Computed values

crystal  space group  case  method  remark  result  experiment
trigonal Mo₂STe₃  P-3m1, no. 164  -  rev-vdW-DF2  -  a-axis lattice constant 3.439 Å; lattice constant c 27.31 Å; mass density 7.204 g/cm^3; mean NN distance 2.633 Å; shortest Mo nearest-neighbour distance 2.460 Å; maximum first-shell Mo–neighbour separation r_max 2.730 Å  -
rhombohedral CsAuF₂  R-3m, no. 166  in the CsAgF₂ lattice  DFT (PBE)  doubtful  hole effective mass m_h* harmonically averaged over directions 2.518 m0  -
tetragonal copper(II) chloride  P4/mmm, no. 123  -  PBE+D3  doubtful  D(E) averaged from about 0.2 eV below to about 0.2 eV above E_F 0.541 states/eV per atom  -
orthorhombic MnGaBO₄  Ccc2, no. 37  -  r2SCAN meta-GGA  -  maximum local spin moment 4.580 Bohr magnetons  -
bcc barium  -  -  DFT (PBEsol)  -  c44 11.27 GPa; VRH Poisson's ratio 0.218; longitudinal wave velocity of the polycrystalline aggregate 2.119 km s⁻¹; S-wave velocity of the polycrystalline material 1.272 km s⁻¹; Debye temperature Θ_D from the average sound velocity 108.2 K  C44 = 9.5 GPa (single crystal), Poisson's ratio = 0.28 (bcc, polycrystal, derived from measured elastic moduli), longitudinal speed of sound = 2080 m/s (bcc, 293 K), transverse speed of sound = 1.28 km/s, Debye temperature = 111 K (compiled low-temperature limit)
rhombohedral BiPb  R-3m, no. 166  -  DFT (PBEsol)  doubtful  D(E) averaged from about 0.2 eV below to about 0.2 eV above E_F 0.676 states/eV per atom  -
hexagonal silicon carbide  P-6m2, no. 187  -  revPBE  -  D(E) averaged from about 0.2 eV below to about 0.2 eV above E_F 0.285 states/eV per atom; Fermi velocity averaged over the Fermi surface 10.84 10⁵ m/s  -
K8SeO3  Pm-3m  -  DFT (PBE)  -  calculated bandgap 1.4 eV  -
cubic GeHfO₃  Pm-3m, no. 221  -  r2SCAN meta-GGA  -  ΔE_f -2.2 eV/atom  -
Fe3Ga2C  P4132  -  DFT (PBE)  -  average volume per atom 11 Å³/atom  -
Li6NbAsO8  P2  +1% uniaxial strain along [010]  PBE0@PBE  -  calculated bandgap 5.9 eV  -
hexagonal Al₂SeS  P-6m2, no. 187  in the Ga₂SeS lattice  HSE06@PBE  -  calculated min. direct gap 2.926 eV  -
tetragonal HfAu₂  I4/mmm, no. 139  -  revPBE  -  frequency of the lowest Γ-point optical mode (negative values denote imaginary frequencies) 100.7 cm-1  -
indium monosulfide  -  atomically thin sheet, uniaxial strain of +3% parallel to the shortest primitive vector  r2SCAN+D3(BJ)  -  electron affinity χ 4.4 eV  -
orthorhombic AuLaSSe  Amm2, no. 38  at p = 1 GPa  DFT-LDA  -  average volume per atom 22 Å³/atom  -
orthorhombic Zr₃BiN  Cmcm, no. 63  -  PET-OMat-S (machine-learned potential)  -  average volume per atom 19 Å³/atom  -
rhombohedral Zr₂Fe₂AsI  R3m, no. 160  -  DFT (PBEsol)  doubtful  hole effective mass m_h* harmonically averaged over directions 1.228 m0  -
orthorhombic TaNb₅N₆  Pmm2, no. 25  ε_[100] = -1%, uniaxial  MACE-MPA-0 (machine-learned potential)  -  average volume per atom 11 Å³/atom  -
cubic Rb₂WCl₆  Fm-3m, no. 225  -  DFT (PBE)  doubtful  average volume per atom 29 Å³/atom  volume = 27.42 Å³/atom (293 K, diffraction)
orthorhombic InGaAlAs₃  Imm2, no. 44  ε_[010] = -1.5%, uniaxial  HSE06@PBE  -  calculated min. direct gap 0.926 eV  -
cubic CaCuH₃  Pm-3m, no. 221  -  DFT (PBE)  -  ΔE_f -0.4 eV/atom  -
B2 cobalt aluminide  Pm-3m, no. 221  -  DFT (PBEsol)  -  mass density 6.294 g/cm^3; mean NN distance 2.451 Å; a-axis lattice constant 2.830 Å; average of the 8 shortest interatomic distances from the Co site 2.451 Å  density = 6.14 g/cm³ (B2, from lattice parameters), a = 2.86 Å
tetragonal KBaTi₂O₆  P4/mmm, no. 123  -  DFT-LDA  -  D(E) averaged from about 0.2 eV below to about 0.2 eV above E_F 0.494 states/eV per atom  -
hexagonal Zn₄Ga₂O₇  P6₃/mmc, no. 194  ε_[11-20] = +1.5%, uniaxial  vdW-DF  -  calculated bandgap 1.4 eV  -
Cu8Sb3As  P4mm  -  SevenNet-l3i5 (machine-learned potential)  -  c44 18.08 GPa; VRH Poisson's ratio 0.414; longitudinal wave velocity of the polycrystalline aggregate 3.683 km s⁻¹; S-wave velocity of the polycrystalline material 1.413 km s⁻¹; Debye temperature Θ_D from the average sound velocity 189.4 K  -
orthorhombic Ni₃Cu₃Sn₂  Pmm2, no. 25  biaxially strained by +0.5% in the (001) plane  DFT (PBE)  doubtful  half-trace of the in-plane stress tensor (compression negative) 0.876 GPa  -
Ti3Mn3InBi  Amm2  -  DFT-LDA  -  D(E) averaged from about 0.2 eV below to about 0.2 eV above E_F 0.934 states/eV per atom; spin polarization around the Fermi energy -3.16 %; maximum local spin moment 1.918 Bohr magnetons  -
orthorhombic SiGe  Pmma, no. 51  -  PET-OMat-S (machine-learned potential)  without LO-TO splitting  top zone-centre optical mode 469 cm-1  Si0.5Ge0.5 (diamond-type random alloy, Fd-3m): highest zone-centre phonon = 490 cm⁻¹ (film, 300 K, Raman scattering)
orthorhombic CsGeI₂Br  Pmmm, no. 47  biaxially strained by +0.8% in the (001) plane  DFT (PBEsol)  -  E_strained − E_unstrained 0.627 meV per atom; half-trace of the in-plane stress tensor (compression negative) 0.351 GPa  -
LaNbO4  I41/a  -  r2SCAN+D3(BJ)-ATM  -  calculated bandgap 4.7 eV  LaNbO4 (monoclinic fergusonite, C2/c): band gap = 4.35 eV (powder, UV-vis diffuse reflectance)
orthorhombic Ba₂FeVO₆  Pmm2, no. 25  biaxially strained by -1.5% in the (100) plane  DFT (PBE)  -  D(E) averaged from about 0.2 eV below to about 0.2 eV above E_F 0.260 states/eV per atom; spin polarization around the Fermi energy -36.62 %; maximum local spin moment 3.241 Bohr magnetons  -
cubic CdSn₃O₄  Pm-3m, no. 221  in the CdNi₃O₄ lattice  DFT (PBEsol)  doubtful  D(E) averaged from about 0.2 eV below to about 0.2 eV above E_F 0.150 states/eV per atom  -